Simulation summary

Formula	Space group	System	experiment	Functional	Remark	Result
NSZr₂	P4/mmm	-	-	GGA-PBE	-	cell length a 3.489 Å; cell parameter along the c axis 4.942 Å; ρ_calc 6.308 g/cc; mean nearest-neighbour distance 2.467 Å
InS	P-6m2	-	InS (orthorhombic, Pnnm): density = 5.2 g/cm³ (298 K)	PBE+D3(BJ)	-	cell length a 3.871 Å; cell parameter along the c axis 16.00 Å; ρ_calc 4.699 g/cc; mean nearest-neighbour distance 2.528 Å; minimum first-shell distance around In 2.528 Å; maximum first-shell In–neighbour separation r_max 2.785 Å
AlAs₂In₆P₅	R3m	-1.5% biaxial strain parallel to (0001)	-	GGA-PBEsol	-	cell length a 4.090 Å; cell parameter along the c axis 72.00 Å; ρ_calc 4.875 g/cc; mean nearest-neighbour distance 2.511 Å; minimum first-shell distance around In 2.522 Å; maximum first-shell In–neighbour separation r_max 2.619 Å
As₃Ga₂In	Pm	ordering with Pm symmetry, 50% of pairs unlike	-	r2SCAN meta-GGA	-	cell length a 7.126 Å; lattice constant b 4.108 Å; cell parameter along the c axis 10.07 Å; ρ_calc 5.398 g/cc; mean nearest-neighbour distance 2.483 Å; lattice angle β of the conventional cell 90.18 °
Al₃GaO₆	Cm	-4.5% biaxial strain parallel to (010)	-	GGA-PBEsol	-	cell length a 11.42 Å; lattice constant b 3.045 Å; cell parameter along the c axis 5.422 Å; ρ_calc 4.475 g/cc; mean nearest-neighbour distance 1.763 Å; minimum first-shell distance around Ga 1.888 Å
GeNiTm	Pnma	-	-	GGA-PBE	-	cell length a 6.811 Å; lattice constant b 4.199 Å; cell parameter along the c axis 7.219 Å
Ba₂CaO₉Ti₃	Amm2	+0.75% biaxial strain parallel to (001)	-	GGA-PBE	-	cell length a 3.968 Å; lattice constant b 5.745 Å; cell parameter along the c axis 17.20 Å; ρ_calc 5.103 g/cc; mean nearest-neighbour distance 2.042 Å; minimum first-shell distance around O 1.833 Å
N₃Ta₂V	P-6	-	-	GGA-PBEsol	-	cell length a 5.085 Å; cell parameter along the c axis 2.819 Å; ρ_calc 11.97 g/cc; mean nearest-neighbour distance 2.046 Å
Fe₂MnPd	P3m1	+1% biaxial strain parallel to (0001)	-	GGA-PBEsol	not the ground state; doubtful	cell length a 2.586 Å; cell parameter along the c axis 8.089 Å; ρ_calc 9.677 g/cc; mean nearest-neighbour distance 2.431 Å; minimum first-shell distance around Mn 2.342 Å; maximum first-shell Mn–neighbour separation r_max 2.624 Å
aluminum antimonide (AlSb)	F-43m	under uniaxial strain of -3% in the [111] direction	unstrained AlSb (F-43m): density = 4.3 g/cm³; unstrained AlSb (zincblende, F-43m): a = 6.13 Å (293 K)	GGA-PBE	-	cell length a 6.198 Å; ρ_calc 4.154 g/cc; mean nearest-neighbour distance 2.659 Å; minimum first-shell distance around Sb 2.659 Å; maximum first-shell Sb–neighbour separation r_max 2.692 Å; average lateral strain 0.656 %
GeInO₇ScSi	P1	+1.2% biaxial strain parallel to (001)	-	GGA-PBEsol	-	cell length a 4.887 Å; lattice constant b 5.502 Å; cell parameter along the c axis 5.393 Å; ρ_calc 4.552 g/cc; mean nearest-neighbour distance 1.762 Å; minimum first-shell distance around In 2.074 Å
Sn2FeNbO6	Pmm2	-	-	rev-vdW-DF2	-	cell length a 3.827 Å; lattice constant b 7.796 Å; cell parameter along the c axis 4.620 Å; ρ_calc 5.808 g/cc; mean nearest-neighbour distance 1.964 Å; minimum first-shell distance around Sn 2.211 Å
BGa₂InN₄	Cm	-	-	GGA-PBE	-	cell length a 11.39 Å; lattice constant b 3.153 Å; cell parameter along the c axis 5.534 Å; ρ_calc 5.986 g/cc; mean nearest-neighbour distance 1.793 Å; lattice angle β of the conventional cell 116.3 °
β′-AgZn	Pm-3m	-	a = 3.162 Å (CsCl type (B2))	GGA-PBEsol	-	cell length a 3.119 Å; ρ_calc 9.485 g/cc; mean nearest-neighbour distance 2.701 Å
HfMn₂O₆Ti	R3	-1% biaxial strain parallel to (0001)	-	DFT-LDA	-	cell length a 5.075 Å; cell parameter along the c axis 14.10 Å; ρ_calc 6.846 g/cc; mean nearest-neighbour distance 1.963 Å; minimum first-shell distance around O 1.913 Å; maximum first-shell O–neighbour separation r_max 2.196 Å
LaFeO3	Pm-3m	-	LaFeO3 (orthorhombic perovskite, Pbnm, Pnma): density = 6.705 g/cm³ (powder, XRD Rietveld refinement)	GGA-PBEsol	-	cell length a 3.807 Å; ρ_calc 7.303 g/cc; mean nearest-neighbour distance 2.061 Å
In6CrSn2O9	Fm-3m	-	-	PBE+U	-	cell length a 10.71 Å
BaCeNaO₆Sb	F-43m	under uniaxial strain of -1% in the [111] direction	-	GGA-PBEsol	-	cell length a 8.384 Å; ρ_calc 5.840 g/cc; average lateral strain 0.394 %
L12 Au₃Pt	-	-	-	r2SCAN meta-GGA	-	cell length a 4.077 Å; ρ_calc 19.25 g/cc; mean nearest-neighbour distance 2.883 Å; minimum first-shell distance around Pt 2.883 Å; maximum first-shell Pt–neighbour separation r_max 2.883 Å
NaCl-type zinc telluride	-	-	-	GGA-PBEsol	-	cell length a 5.662 Å
CrCsKO₃	Cmce	-	-	PBE+U	-	cell length a 5.926 Å; lattice constant b 11.90 Å; cell parameter along the c axis 14.81 Å
CSnTi₂ MAX phase	P6₃/mmc	+1.6% biaxial strain parallel to (0001)	unstrained CSnTi2 (P63/mmc): a = 3.163, c = 13.675 Å, density = 6.36 g/cm³	GGA-PBEsol	-	cell length a 3.190 Å; cell parameter along the c axis 13.51 Å; ρ_calc 6.316 g/cc; mean nearest-neighbour distance 2.339 Å; minimum first-shell distance around Ti 2.140 Å; maximum first-shell Ti–neighbour separation r_max 2.140 Å
AuPdTi₂	Pmm2	under uniaxial strain of +0.75% in the [001] direction	-	GGA-PBEsol	-	cell length a 2.755 Å; lattice constant b 4.606 Å; cell parameter along the c axis 4.938 Å; ρ_calc 10.58 g/cc; mean nearest-neighbour distance 2.754 Å; minimum first-shell distance around Pd 2.753 Å
Fe₂NiO₆Rb₅	I-42d	-	-	PBE+U	-	cell length a 8.723 Å; cell parameter along the c axis 15.02 Å